Computed values

Task: estimate the BLYP result for Ti2PtNiSi2 (Pmn21) (+1.5% biaxial strain in the (010) plane).
Answer: calculated band-gap energy 0.00 eV

Task: estimate the PBEsol result for BaTiS3 (R3m, no. 160).
Answer: mean atomic volume 21.8 Å³ per atom
Measurements on BaTiS3 (P63/mmc) find a volume of 22.92 Å³/atom (diffraction).

Q: What does PBE+D3 give for In3Sr (P6_3/mmc, no. 194)?
A: The mean atomic volume is 28.7 Å³ per atom.

Q: What does GFN1-xTB (tight binding) give for Ti7NbC4 (R3m, no. 160) ((10-10) plane strained biaxially by +2.4%, remaining dimensions unchanged)?
A: The strain-induced change in total energy is 20.42 meV/atom and the mean in-plane stress (negative in compression) is 9.821 GPa.

Task: estimate the PBEsol result for LiAg3O2 (Ibam, no. 72) (+2.25% shear, axes [010] and [001]).
Answer: direction-averaged hole mass mh (harmonic mean) 0.486 m₀, strain-induced change in total energy 0.545 meV/atom and τ 0.575 GPa

Task: estimate the LDA result for WZ AlAs.
Answer: mean atomic volume 22.5 Å³ per atom
As measured, AlAs (F-43m) has a volume of 22.67 Å³/atom (diffraction).

Task: estimate the PET-OMat-S (machine-learned potential) result for CrGa2B2 (Imm2, no. 44).
Answer: ΔHf 0.22 eV/atom

Q: What does PBEsol give for Cu2AuAl (F-43m, no. 216) (in the unit cell of Cu2AuSn) (remark: without LO-TO splitting)?
A: The highest optical phonon frequency at Γ is 178 cm-1.

Q: What does PBEsol give for CoCuAl3 (P3m1)?
A: The electronic density of states near the Fermi level (within about 0.2 eV) is 0.275 states/eV per atom.

Task: estimate the r²SCAN result for PbSi6C7 (R3m, no. 160) (remark: doubtful: so small a gap may close between the k-points).
Answer: calculated band-gap energy 0.10 eV

Task: estimate the LDA result for Cs2Sn2Br3I3 (Pmmm).
Answer: ΔHf -1.34 eV/atom

Task: estimate the PBEsol result for MgY2NiAg (Cmmm, no. 65) ((100) plane strained biaxially by +1.5%).
Answer: longest center-to-vertex distance in the Ni coordination polyhedron 3.144 Å and εzz (z normal to the (100) plane) -1.185 %

Task: estimate the PET-OMat-S+D3(BJ) (machine-learned potential) result for GaAlBi2 (P-4m2).
Answer: lowest optical phonon frequency at Γ (imaginary shown as negative) 31.23 cm-1

Task: estimate the PBE result for LuScTaNbO8 (P2) (+4.5% biaxial strain in the (010) plane, other dimensions held).
Answer: direction-averaged hole mass mh (harmonic mean) 1.981 m₀, strain-induced change in total energy 58.58 meV/atom and mean in-plane stress (negative in compression) 15.61 GPa

Task: estimate the PBEsol result for In7AlP3Sb5 (P3m1, no. 156) ((0001) plane strained biaxially by +2.4%, remaining dimensions unchanged).
Answer: strain-induced change in total energy 10.78 meV/atom and mean in-plane stress (negative in compression) 2.567 GPa

Q: What does PBE give for GaBiO4 (P3121) (-1.5% biaxial strain in the (0001) plane)?
A: The εzz (z normal to the (0001) plane) is 0.760 %.

Task: estimate the revPBE result for NaAgH2O2 (Pm, no. 6) (remark: doubtful: it includes the strain energy of another functional's geometry).
Answer: ΔHf -0.75 eV/atom

Q: What does PET-OMat-S (machine-learned potential) give for HfC (P3m1, no. 156)?
A: The mean atomic volume is 16.4 Å³ per atom.

Task: estimate the AM05 result for Tl2ZnHgBr6 (P4/mmm, no. 123) (under 4.5 GPa).
Answer: electronic density of states near the Fermi level (within about 0.2 eV) 0.036 states/eV per atom

Q: What does PBE give for ScBiFe2O6 (R3, no. 146) (moments aligned ferromagnetically)?
A: The magnetization M is 1.00 Bohr magnetons per atom.

Q: What does HSE06@PBE give for ordered CdSe0.75S0.25 (P-43m, no. 215)?
A: The calculated band-gap energy is 1.39 eV.

Task: estimate the PW91 result for WMoSe2Te2 (P-6m2, no. 187) ((0001) plane strained biaxially by +2.4%) (remark: doubtful: the gap is so narrow that the bands may be inverted).
Answer: average electron effective mass 0.64 m₀

Q: What does optB88-vdW give for ordered AuI0.5Br0.5 (I4_1md, no. 109) (remark: doubtful: it includes the strain energy of another functional's geometry)?
A: The ΔHf is -0.24 eV/atom.

Task: estimate the PBE result for CaCdF4 (P4/mmm, no. 123) ((100) plane strained biaxially by +1.6%).
Answer: mean atomic volume 14.0 Å³ per atom

Q: What does HSE06 give for ordered Sc0.25In0.75N (P3m1, no. 156) ((0001) plane strained biaxially by -0.8%)?
A: The calculated band-gap energy is 1.60 eV.

Task: estimate the PBE result for BaFe2HfO6 (P4/mmm, no. 123).
Answer: electronic density of states near the Fermi level (within about 0.2 eV) 0.588 states/eV per atom, DOS spin polarization near EF -64.71 % and maximum atom-resolved spin moment 2.239 μ_B

Q: What does MACE-MPA-0 (machine-learned potential) give for ZrNb2WN4 (Cm, no. 8)?
A: The bulk modulus B is 294 GPa.

Q: What does r²SCAN give for Hf2ZrTiN4 (Pmm2, no. 25)?
A: The electronic density of states near the Fermi level (within about 0.2 eV) is 0.346 states/eV per atom.

Task: estimate the RPBE result for Li6NbAsO8 (P2, no. 3) (under uniaxial strain of +3% in the [010] direction).
Answer: average electron effective mass 1.50 m₀

Task: estimate the PBE result for TiHf2NbO8 (C2/m, no. 12).
Answer: density 7.114 g/cm³, mean nearest-neighbour (NN) spacing 2.034 Å, cell parameter a 9.641 Å, b-axis length 6.289 Å, lattice constant c 4.818 Å and angle between the a and c axes of the conventional cell 90.59 °

Task: estimate the PBEsol result for RuW2NbO8 (Cmmm, no. 65) (under 12 GPa).
Answer: mean atomic volume 10.6 Å³ per atom

Task: estimate the PBEsol result for TiPtSi2 (Pm, no. 6).
Answer: cell parameter a 5.592 Å, b-axis length 3.375 Å, lattice constant c 12.85 Å, density 8.191 g/cm³, mean nearest-neighbour (NN) spacing 2.489 Å and angle between the a and c axes of the conventional cell 90.27 °